Simulation summary

Compound & Space group & System & Method & Result & measured \\
\hline
CuInO & Aem2, No. 39 & uniaxial strain ∥ [100]: -1% & DFT-PBE & length of lattice vector a 10.47 Å; lattice constant b 6.536 Å; c-axis lattice parameter 6.245 Å; density ρ 6.042 g/cm3; mean distance to the closest neighbouring atom 2.018 Å; shortest center-to-vertex distance in the In coordination polyhedron 2.153 Å & - \\
MgCdAsCl & P-6m2 & - & DFT-PBEsol & length of lattice vector a 4.547 Å; c-axis lattice parameter 5.587 Å; density ρ 4.101 g/cm3; mean distance to the closest neighbouring atom 2.625 Å & - \\
N$_4$Ti$_3$Zr & C2/m, No. 12 & - & DFT-PBE & length of lattice vector a 10.17 Å; lattice constant b 3.071 Å; c-axis lattice parameter 5.340 Å; density ρ 5.881 g/cm3; mean distance to the closest neighbouring atom 2.116 Å; conventional unit-cell parameter β 99.96 deg & - \\
EuGeN$_2$ & P3m1, No. 156 & - & DFT-PBEsol & length of lattice vector a 3.472 Å; c-axis lattice parameter 5.885 Å; density ρ 6.827 g/cm3; mean distance to the closest neighbouring atom 1.988 Å; shortest center-to-vertex distance in the N coordination polyhedron 1.809 Å; longest N bond length in the first coordination shell 2.080 Å & - \\
YIn2AlN4 & Pmm2 & - & DFT-PBE & length of lattice vector a 3.267 Å; lattice constant b 4.684 Å; c-axis lattice parameter 6.538 Å; density ρ 6.663 g/cm3; mean distance to the closest neighbouring atom 2.239 Å & - \\
Al$_2$CoNi$_2$Ti & P3m1, No. 156 & +3% biaxial strain parallel to (0001) & DFT-PBE & length of lattice vector a 4.232 Å; c-axis lattice parameter 5.021 Å; density ρ 5.931 g/cm3; mean distance to the closest neighbouring atom 2.486 Å; shortest center-to-vertex distance in the Al coordination polyhedron 2.490 Å; longest Al bond length in the first coordination shell 2.988 Å & - \\
CoCuGe$_2$ & Pmn2$_1$, No. 31 & +0.5% biaxial strain parallel to (100) & DFT-PBEsol & length of lattice vector a 3.454 Å; lattice constant b 5.363 Å; c-axis lattice parameter 5.837 Å; density ρ 8.224 g/cm3; mean distance to the closest neighbouring atom 2.346 Å; shortest center-to-vertex distance in the Ge coordination polyhedron 2.328 Å & - \\
EuLaO$_8$P$_2$ & I$\bar{4}$m2, No. 119 & -2% biaxial strain parallel to (110) & DFT-PBEsol & length of lattice vector a 7.158 Å; c-axis lattice parameter 6.091 Å; density ρ 5.123 g/cm3; mean distance to the closest neighbouring atom 1.694 Å; shortest center-to-vertex distance in the O coordination polyhedron 1.546 Å; longest O bond length in the first coordination shell 1.550 Å & - \\
beta-indium(III) iodide & - & - & rev-vdW-DF2 & length of lattice vector a 9.878 Å; lattice constant b 6.060 Å; c-axis lattice parameter 12.19 Å; density ρ 4.731 g/cm3; mean distance to the closest neighbouring atom 2.743 Å; conventional unit-cell parameter β 107.5 deg & density 4.69 g/cm³ (monoclinic, 298 K) \\
AlGa$_7$Sb$_8$ & Pmm2, No. 25 & - & DFT-PBEsol & length of lattice vector a 4.334 Å; lattice constant b 8.670 Å; c-axis lattice parameter 12.19 Å; density ρ 5.397 g/cm3; mean distance to the closest neighbouring atom 2.647 Å; shortest center-to-vertex distance in the Sb coordination polyhedron 2.645 Å & - \\
Fe$_4$MnNi$_3$Pt$_2$ & Pm, No. 6 & uniaxial strain ∥ [010]: -1% & DFT-PBE & length of lattice vector a 6.366 Å; lattice constant b 2.639 Å; c-axis lattice parameter 7.758 Å; density ρ 11.14 g/cm3; mean distance to the closest neighbouring atom 2.527 Å; shortest center-to-vertex distance in the Ni coordination polyhedron 2.518 Å & - \\
N$_5$Nb$_3$TaV & R3m, No. 160 & 8 GPa & DFT-r2SCAN & length of lattice vector a 3.058 Å; c-axis lattice parameter 37.40 Å; density ρ 9.550 g/cm3; mean distance to the closest neighbouring atom 2.141 Å; shortest center-to-vertex distance in the N coordination polyhedron 2.059 Å; longest N bond length in the first coordination shell 2.216 Å & - \\
BaFe$_4$Sr & C222$_1$, No. 20 & - & DFT-PBE & length of lattice vector a 8.989 Å; lattice constant b 9.166 Å; c-axis lattice parameter 6.253 Å & - \\
GeNi$_2$Si & Pmc2$_1$, No. 26 & +1% biaxial strain parallel to (010) & DFT-PBE & length of lattice vector a 3.444 Å; lattice constant b 5.693 Å; c-axis lattice parameter 5.352 Å; density ρ 6.903 g/cm3; mean distance to the closest neighbouring atom 2.326 Å; shortest center-to-vertex distance in the Si coordination polyhedron 2.298 Å & - \\
Ga2AlAs3 & Imm2 & +2% biaxial strain in the (001) plane & DFT-PBEsol & length of lattice vector a 4.093 Å; lattice constant b 12.27 Å; c-axis lattice parameter 5.553 Å; density ρ 4.659 g/cm3; mean distance to the closest neighbouring atom 2.469 Å; shortest center-to-vertex distance in the Al coordination polyhedron 2.471 Å & - \\
Ni$_2$O$_7$Rb$_2$Sb$_2$ & P$\bar{3}$m1, No. 164 & - & PBE+U & length of lattice vector a 5.861 Å; c-axis lattice parameter 8.595 Å & - \\
In6P5As & C222 & +3% biaxial strain in the (001) plane & DFT-PBEsol & length of lattice vector a 6.087 Å; lattice constant b 18.25 Å; c-axis lattice parameter 5.705 Å; density ρ 4.814 g/cm3; mean distance to the closest neighbouring atom 2.575 Å; shortest center-to-vertex distance in the In coordination polyhedron 2.567 Å & - \\
Mo$_2$S$_5$Se$_3$W$_2$ & P3m1, No. 156 & +1.2% biaxial strain parallel to (0001) & r2SCAN+D3(BJ) & length of lattice vector a 3.254 Å; c-axis lattice parameter 25.16 Å; density ρ 6.888 g/cm3; mean distance to the closest neighbouring atom 2.444 Å; shortest center-to-vertex distance in the S coordination polyhedron 2.413 Å; longest S bond length in the first coordination shell 2.425 Å & - \\
zinc-blende InSb & F-43m & - & DFT-PBE & length of lattice vector a 6.636 Å; density ρ 5.378 g/cm3; mean distance to the closest neighbouring atom 2.873 Å; shortest center-to-vertex distance in the Sb coordination polyhedron 2.873 Å; longest Sb bond length in the first coordination shell 2.873 Å & a = 6.479 Å (sphalerite, 298 K), density 5770 kg/m³, or 5.77 g/cm³ (cubic -43m) \\
LiMg2Mn3O8 & R3m & at 10 GPa & DFT-PBEsol & length of lattice vector a 5.627 Å; c-axis lattice parameter 14.20 Å; density ρ 4.459 g/cm3; mean distance to the closest neighbouring atom 1.890 Å; shortest center-to-vertex distance in the Mn coordination polyhedron 1.874 Å; longest Mn bond length in the first coordination shell 1.934 Å & - \\
As$_4$B$_3$Sc & Imm2, No. 44 & 3 GPa & rVV10 & length of lattice vector a 3.425 Å; lattice constant b 10.60 Å; c-axis lattice parameter 7.586 Å; density ρ 4.549 g/cm3; mean distance to the closest neighbouring atom 2.081 Å; d$_{avg}$ (As site to first-shell neighbours) 2.047 Å & - \\
NbO$_4$Ta & Cmmm, No. 65 & 6 GPa & DFT-PBEsol & length of lattice vector a 6.924 Å; lattice constant b 6.930 Å; c-axis lattice parameter 2.851 Å; density ρ 8.201 g/cm3; mean distance to the closest neighbouring atom 1.993 Å; shortest center-to-vertex distance in the O coordination polyhedron 1.985 Å & - \\
SeTeW & P3m1, No. 156 & - & PBE+D3(BJ) & length of lattice vector a 3.381 Å; c-axis lattice parameter 26.52 Å; density ρ 9.878 g/cm3; mean distance to the closest neighbouring atom 2.615 Å & - \\
berndtite (tin disulfide) & P$\bar{3}$m1, No. 164 & uniaxial strain ∥ [11$\bar{2}$0]: -1% & PBE+D3(BJ) & length of lattice vector a 3.668 Å; c-axis lattice parameter 5.818 Å; density ρ 4.505 g/cm3; mean distance to the closest neighbouring atom 2.577 Å; shortest center-to-vertex distance in the Sn coordination polyhedron 2.577 Å; longest Sn bond length in the first coordination shell 2.590 Å & unstrained SnS2 (P-3m1): a = 3.649 Å (powder X-ray diffraction); unstrained SnS2 (hexagonal, P-3m1): density 4.5 g/cm³ \\
Lu2NiB2 & P4/mbm & - & DFT-PBE & length of lattice vector a 6.220 Å; c-axis lattice parameter 3.655 Å & - \\
Mo$_4$Si$_3$V & I4/mcm, No. 140 & - & DFT-PBE & length of lattice vector a 9.650 Å; c-axis lattice parameter 4.834 Å & - \\
Mg$_4$SeTe$_3$ & P3m1, No. 156 & -1% biaxial strain parallel to (0001) & DFT-PBE & length of lattice vector a 4.474 Å; c-axis lattice parameter 14.80 Å; density ρ 3.617 g/cm3; mean distance to the closest neighbouring atom 2.718 Å; shortest center-to-vertex distance in the Se coordination polyhedron 2.590 Å; longest Se bond length in the first coordination shell 2.674 Å & - \\
Ba8Sb4OH2 & I4/mmm & -2.4% biaxial strain in the (001) plane & DFT-PBEsol & length of lattice vector a 5.052 Å; c-axis lattice parameter 37.94 Å; density ρ 5.500 g/cm3; mean distance to the closest neighbouring atom 2.917 Å; shortest center-to-vertex distance in the Sb coordination polyhedron 3.442 Å; longest Sb bond length in the first coordination shell 4.017 Å & unstrained Ba8Sb4OH2 (I4/mmm): a = 5.153, c = 37.917 Å (X-ray diffraction) \\
CdMg$_3$O$_6$Zn$_2$ & Cm, No. 8 & -1% biaxial strain parallel to (001) & DFT-PBE & length of lattice vector a 12.04 Å; lattice constant b 3.312 Å; c-axis lattice parameter 7.977 Å; density ρ 4.431 g/cm3; mean distance to the closest neighbouring atom 2.004 Å; shortest center-to-vertex distance in the O coordination polyhedron 1.959 Å & - \\
PtS$_4$Zr & P2/m, No. 10 & -4.5% biaxial strain parallel to (100) & PBE+D3(BJ) & length of lattice vector a 5.830 Å; lattice constant b 3.449 Å; c-axis lattice parameter 5.569 Å; density ρ 6.159 g/cm3; mean distance to the closest neighbouring atom 2.436 Å; shortest center-to-vertex distance in the Pt coordination polyhedron 2.405 Å & - \\
B$_2$BaS$_4$ & Cc, No. 9 & -1.2% biaxial strain parallel to (100) & DFT-PBEsol & length of lattice vector a 6.716 Å; lattice constant b 15.42 Å; c-axis lattice parameter 5.927 Å; density ρ 3.324 g/cm3; mean distance to the closest neighbouring atom 2.022 Å; shortest center-to-vertex distance in the Ba coordination polyhedron 3.163 Å & B2BaS4 (Cc): a = 6.646, b = 15.7, c = 6.031 Å (diffraction structure determination, on the paper's own axes) \\
MoSi$_4$Ti$_3$ & Pmmm, No. 47 & -0.75% biaxial strain parallel to (010) & DFT-PBEsol & length of lattice vector a 3.466 Å; lattice constant b 4.344 Å; c-axis lattice parameter 7.456 Å; density ρ 5.206 g/cm3; mean distance to the closest neighbouring atom 2.541 Å; shortest center-to-vertex distance in the Si coordination polyhedron 2.535 Å & - \\